Computed values

Compound  Symmetry  System  Method  Remark  Result  lab value
3R-tungsten diselenide  -  -  RPA@r²SCAN  -  formation energy per atom -0.6 eV atom⁻¹  WSe2 (P63/mmc): formation enthalpy -185.5 kJ/mol (powder, 298.15 K, fluorine combustion calorimetry)
rhombohedral antimony selenobromide  R3m  -  r²SCAN+D3(BJ)  -  average volume per atom 30 Å3/atom  -
PbSnSSe  R-3m  -  DFT (r2SCAN)  -  average volume per atom 27 Å3/atom  -
orthorhombic MgSiPAs  I2_12_12_1  -  DFT (LDA)  -  directional harmonic mean hole mass ⟨1/m_h*⟩⁻¹ 0.279 mₑ  -
half-Heusler HfPtGe  F-43m  -  DFT (LDA)  -  average electron effective mass 1.04 mₑ  -
orthorhombic Rb2PdF2Br2  Pmm2  on the lattice of Rb2PdF2Cl2  DD-RSH-CAM  -  calculated electronic band gap 4.9 eV  -
tetragonal Zn2GaPN4  I-4  +2% biaxial strain in the (001) plane  DFT (r2SCAN)  without LO-TO splitting  highest Γ-point phonon frequency 870 1/cm  -
chalcostibite copper antimony disulfide  -  at 8 GPa  PET-OMat-S (machine-learned potential)  -  mean κ_lat (T = 300 K) 3.521 W m-1 K-1; mean κ_lat of the monoisotopic crystal at T = 300 K 3.538 W m-1 K-1  CuSbS2 (Pnma) at ambient pressure: thermal conductivity 1.5 W/(m K) (300 K)